HISS gives a (001)-oriented F$_4$NaV surface [P2$_1$/c, monoclinic] (11.0 Å film) an ionization potential (IP) of 7.62 eV. HISS+SOC predicts that a (001)-oriented AgScTe$_2$ surface [P$\bar{4}$2$_1$m, tetragonal] (13.7 Å film) has an ionization potential (IP) of 5.60 eV. HISS gives a sheet of Cl$_4$LiTl [C2/m, monoclinic] (2 layers) an ionization potential (IP) of 9.42 eV. HSE06+D3(BJ) predicts that a sheet of ordered Sn$_{0.8}$Ge$_{0.2}$S$_{0.8}$Se$_{1.2}$ [Cm, monoclinic] (1 layer) has an ionization potential (IP) of 6.60 eV. r²SCAN gives the (100) surface of SrHF [P4/nmm] (14.3 Å film) an ionization potential (IP) of 4.11 eV. r²SCAN gives a (001)-oriented CuO$_8$P$_2$Sr$_2$ surface [C2/m, monoclinic] (18.8 Å film) (remark: not the ground state) an ionization potential (IP) of 5.87 eV. GGA-PBEsol gives a (100)-oriented Se$_4$SnTl$_2$Zn surface [I$\bar{4}$2m, tetragonal] (8.0 Å film) an ionization potential (IP) of 5.74 eV. LDA predicts that a (010)-oriented BiO$_8$SbY$_2$ surface [Cmmm, orthorhombic] (3.6 Å film) has an ionization potential (IP) of 6.03 eV. rVV10 gives a sheet of ordered Hf$_{0.5}$Zr$_{0.5}$S$_2$ [C2/m, monoclinic] (1 layer) an ionization potential (IP) of 6.56 eV. LDA gives a (100)-oriented Ba$_2$Bi surface [I4/mmm, tetragonal] (5.2 Å film) an ionization potential (IP) of 0.22 eV. r²SCAN gives a (100)-oriented Ag$_2$CaSe$_4$Si surface [I222, orthorhombic] (14.1 Å film) an ionization potential (IP) of 5.24 eV. HISS predicts that a (100)-oriented ordered Cd$_{0.2}$Hg$_{0.8}$S$_{0.2}$Se$_{0.8}$ surface [I$\bar{4}$m2, tetragonal] (8.6 Å film) has an ionization potential (IP) of 6.22 eV. rev-vdW-DF2 predicts that the (11-20) surface of Cd3Zn2SeTe4 [R3m] (8.8 Å film) has an ionization potential (IP) of 5.37 eV. HSE gives a (010)-oriented Bi$_3$PS$_3$ surface [P2$_1$/m, monoclinic] (8.1 Å film) an ionization potential (IP) of 5.27 eV. HSE06+D3 gives a sheet of CdI$_3$Li [C2/m, monoclinic] (1 layer) an ionization potential (IP) of 7.18 eV. r²SCAN+rVV10 gives a (001)-oriented CrS$_3$Sb surface [Pnma, orthorhombic] (18.8 Å film) an ionization potential (IP) of 5.41 eV. GGA-PBEsol gives a (110)-oriented Cu$_2$O$_3$ surface [Fdd2, orthorhombic] (14.9 Å film) an ionization potential (IP) of 6.90 eV. r²SCAN predicts that a (001)-oriented NaCl-type SeSn surface (14.9 Å film) has an ionization potential (IP) of 4.02 eV. Experimentally, SeSn (orthorhombic (GeS-type, Pnma)) has an ionisation energy of 4.92 eV ((100) face, XPS secondary cut-off). PBEsol+D3 predicts that a (001)-oriented ordered CaSe$_{0.8}$Te$_{0.2}$ surface [I4/m, tetragonal] (6.0 Å film) has an ionization potential (IP) of 4.79 eV. r²SCAN gives a (110)-oriented ordered GaP$_{0.5}$As$_{0.5}$ surface [Pca2$_1$, orthorhombic] (9.6 Å film) an ionization potential (IP) of 5.05 eV. HSE06@PBE predicts that a sheet of ε-InSe [P$\bar{6}$m2, hexagonal] (1 layer) has an ionization potential (IP) of 6.38 eV. HSE gives a (11$\bar{2}$0)-oriented Br$_3$CaK surface [R$\bar{3}$, rhombohedral] (7.6 Å film) an ionization potential (IP) of 7.54 eV. HSE predicts that a neutral Cl vacancy (4-fold site) in a sheet of LiZnCl3 (40-atom cell) (remark: doubtful) has an ionization potential (IP) of 5.36 eV. HSE gives a (100)-oriented ordered Na$_{0.8}$Li$_{0.2}$I surface [Immm, orthorhombic] (4.4 Å film) an ionization potential (IP) of 6.57 eV.